r²SCAN gives monoclinic Ba4PtAg in C2/m, #12 a density of 4.793 g/cm³, a mean distance to the nearest neighbour of 3.165 Å, a lattice constant a of 17.29 Å, a lattice constant b of 4.664 Å, a lattice constant c of 8.237 Å and a β of the conventional cell of 117.2 °. GGA-PBEsol gives orthorhombic YHfNO2 in I212121, #24 an electron effective mass of 0.54 electron masses. DFT-LDA predicts that orthorhombic Zr3Bi2Sn in Cmcm, #63 (remark: doubtful: it includes the strain energy of another functional's geometry) has a formation energy of -0.44 eV per atom. HISS gives trigonal Ir2Pt7 in P-31m, #162 a volume of 14.7 Å³ per atom. GW (G₀W₀@PBE) gives VC in P-6m2 a density of states within about 0.2 eV of the Fermi level of 0.719 states/eV per atom and a spin polarisation near the Fermi level of -5.70 %. r²SCAN gives monoclinic Cr3WB4 in Pc, #7 (+2.4% equibiaxial strain in (001), other strain components zero) a calculated band gap of 0.00 eV. GGA-PBEsol gives CuFeBi in P4/nmm (+0.8% uniaxial strain along [001]) a lattice constant a of 3.918 Å, a lattice constant c of 6.588 Å, a density of 10.78 g/cm³, a mean distance to the nearest neighbour of 2.619 Å, a shortest distance from Cu to its first shell of neighbours of 2.524 Å and a longest distance from Cu to its first shell of neighbours of 2.945 Å. PET-OMat-S+D3(BJ) (machine-learned potential) predicts that rhombohedral H6VO3F3 in R3m, #160 (1.5 GPa) has a volume of 9.0 Å³ per atom. HSE predicts that baddeleyite-type TiO2 has a calculated band gap of 3.88 eV. As measured, TiO2 (tetragonal) has a band gap of 3.05 eV. PET-OMAD-S (machine-learned potential) gives β-SnS in Cmcm (+3% biaxial strain in the (001) plane, other dimensions held) an energy relative to the unstrained cell of 10.51 meV/atom and a mean in-plane stress, positive in tension of 2.227 GPa. PBEsol+DMFT gives MoMnTe4 in P-3m1 a calculated band gap of 0.00 eV. MACE-MPA-0 (machine-learned potential) predicts that monoclinic NaZrPO5 in C2/c, #15 (under biaxial strain of +3.6% in the (001) plane) has an energy relative to the unstrained cell of 15.76 meV/atom and a mean in-plane stress, positive in tension of 5.099 GPa. r²SCAN gives cubic Sr2Au6Ge in Fm-3m, #225 a density of 11.75 g/cm³, a mean distance to the nearest neighbour of 2.749 Å, a lattice constant a of 9.315 Å and a mean distance from the Ge site to its 6 nearest neighbours of 2.590 Å. HSE06+D3(BJ) gives C5H8N4O4 in Cc a calculated smallest direct gap of 5.042 eV and a hole mass (harmonic mean over directions) of 3.550 m_e. r²SCAN gives orthorhombic Sc2Cu4SiGeC2 in Amm2, #38 a density of 5.830 g/cm³, a mean distance to the nearest neighbour of 2.082 Å, a lattice constant a of 6.774 Å, a lattice constant b of 3.287 Å, a lattice constant c of 11.99 Å and a mean distance from the Cu site to its first shell of neighbours of 1.908 Å. HISS predicts that rhombohedral Cd4MgSTe4 in R3m, #160 has a volume of 32.4 Å³ per atom. GGA-PBEsol predicts that tetragonal KTiF2Cl2 in P4/mmm, #123 has a magnetic moment of 0.17 μB per atom. rVV10 gives tetragonal C5H12Te4 in I-4, #82 (remark: doubtful) a hole mass (harmonic mean over directions) of 2.184 m_e. SevenNet-l3i5 (machine-learned potential) gives VFe5Al4 in P4/mmm a lowest optical phonon at the zone centre (negative if imaginary) of 98.38 cm⁻¹. GGA-PBEsol predicts that RuAl2 in I4/mmm (+1% uniaxial strain along [110]) has a calculated band gap of 0.00 eV. When unstrained RuAl2 (Fddd) is measured, the band gap is 0.3 eV (polycrystal, 95% dense, Arrhenius fit of resistivity above 500 K). GGA-PBEsol predicts that monoclinic BaTa2S6 in C2/m, #12 has an electron effective mass of 0.80 electron masses. HSE gives wurtzite ZnTe a calculated band gap of 2.29 eV. Measurements on ZnTe (P63mc) find a band gap of 2.3 eV (nanostructure, micro-photoluminescence of single nanowires at room temperature). PET-MAD-S 1.6+D3(BJ) (machine-learned potential) predicts that tetragonal BeHg2ZnTe4 in P-4m2, #115 has a bulk modulus of 48 GPa. r²SCAN gives rhombohedral InAlS2 in R-3m, #166 a bulk modulus of 63 GPa.